Computed values

| compound | symmetry | system | functional | remark | theoretical smallest direct gap [eV] | measured |
|---|---|---|---|---|---|---|
| rock-salt AgCl(001) surface | No. 225 | 11.2 Å thin film | HSE06@PBE | - | 3.763 | bulk AgCl (Fm-3m): smallest direct gap 5.15 eV |
| rutile SnO₂(100) surface | - | 4.8 Å thin film | PW91 | - | 2.016 | bulk SnO2 (P42/mnm): band gap 3.5 eV (approximate) |
| InAl3N4 | Cm | (010) surface, 6.4 Å film | PBEsol | - | 1.795 | - |
| ordered Ga₀.₅Al₀.₅As(100) surface | No. 31 | 10.1 Å thin film | HSE06@PBE | - | 1.437 | - |
| W2S3Se | Cm | - | HSE06 | - | 2.122 | - |
| sodium bismuth sulfide NaBiS₂ | - | (112̄0)-oriented slab, thickness ≈ 8 Å, indexed as {110} in the underlying cubic cell, Y substituted for the outermost Bi | PBEsol | - | 2.796 | - |
| ordered In₀.₅Ga₀.₅S | No. 164 | - | PBE0@PBE | - | 2.489 | - |
| rock-salt LiCl | Fm-3m | (001) surface, 7.7 Å film | HSE06 | - | 7.045 | bulk LiCl (Fm-3m): band gap 9.4 eV |
| bismuth telluride Bi₂Te₃ | No. 166 | - | HSE06 | - | 0.547 | smallest direct gap 0.18 eV |
| S3 Sb2 | No. 62 | isolated sheet, N = 2 layers | LDA | - | 1.171 | bulk S3 Sb2 (Pnma): smallest direct gap 1.72 eV (single crystal, optical absorption) |
| RuGeS | Pmn21 | - | WC | - | 0.885 | - |
| rock-salt SnTe(110) surface | - | 4.5 Å thin film | PBE | - | 0.911 | bulk SnTe (Fm-3m): band gap 0.18 eV |
| scandium telluride Sc₂Te₃ | No. 166 | isolated sheet, layer count 1 | PBE+D3(BJ) | - | 1.000 | - |
| ordered LiCl₀.₇₅Br₀.₂₅(112̄0) surface | No. 166 | 9.3 Å thin film | PBEsol | - | 4.731 | - |
| NaLaTe2 | R-3m | (10-10) surface, 5.3 Å film | vdW-DF-C09 | - | 0.635 | - |
| wurtzite ZnSe(101̄0) surface | No. 186 | 14.0 Å thin film | HSE06+D3(BJ) | - | 2.609 | bulk ZnSe (wurtzite, P63mc): band gap 2.8 eV |
| Si2N2O | Cmc21 | (010) surface, 11.1 Å film | HSE06@PBE | - | 4.661 | - |
| ordered Mg₀.₅Cd₀.₅S₀.₅Se₀.₅(112̄0) surface | No. 160 | 4.2 Å thin film | HSE06 | - | 3.605 | - |
| wurtzite MgO(112̄0) surface | - | 16.5 Å thin film | HSE06 | - | 4.718 | bulk MgO (Fm-3m): band gap 7.8 eV (direct) |
| Pb6 S3 Se1 Te2(100) surface | No. 12 | 6.6 Å thin film | HSE06 | doubtful: the step to a band edge, which was taken from another method's bands, may not hold here | 0.727 | - |
| InGa3As2Sb2 | P3m1 | (11-20) surface, 6.4 Å film | PBE | - | 0.478 | - |
| magnesium zinc oxide Mg₂ZnO₃ | No. 164 | (101̄0) slab, 10.4 Å thin film | PBE+D3(BJ) | doubtful: the gap is so narrow that the bands may be crossed or inverted | 0.050 | - |
| yttrium scandium nitride YSc₄N₅ | No. 87 | (110) slab, 20.4 Å thin film | LAK | - | 0.777 | - |
| ordered InAs₀.₅Sb₀.₅(112̄0) surface | No. 156 | 6.8 Å thin film | HSEsol | - | 1.544 | InAs0.5Sb0.5 (alloy, zinc blende, F-43m): band gap 0.11 eV (film, 5 K, magneto-infrared transmission) |